First-principles data

We ran HSE06 on the (010) surface of SrCuCo2F8 in Cmmm (3.6 Å film) and found that its theoretical bandgap is 1.03 eV.
When the (010) surface plane of BaPtBi3 in Pmn21 (d_slab = 13.1 Å) is calculated with vdW-DF3-opt2, the theoretical bandgap is 0.00 eV.
We ran PBEsol on the (010) surface plane of Ba3In2Bi4 in C2/m (d_slab = 4.9 Å) and found that its theoretical bandgap is 0.00 eV.
When a sheet of Ge3As2P in C2/m (1 layer) is calculated with HSE12s, the theoretical bandgap is 2.29 eV.
When Hf2WAl2Ga in C2/m is calculated with HSE06, the theoretical bandgap is 0.00 eV.
We ran PBEsol on the (010) surface plane of NaBi2NbO6 in P21/c (d_slab = 6.0 Å) and found that its theoretical bandgap is 2.89 eV.
Measurements on bulk ZrIr2 (Fd-3m) find a band gap of 0 eV (a metal, no gap). When the (001) surface plane of ZrIr2 in I41/amd (d_slab = 6.2 Å) is calculated with HSE06, the theoretical bandgap is 0.00 eV.
When In2Ga6As2Bi5Sb in Fmm2 is calculated with r2SCAN, the theoretical bandgap is 0.00 eV.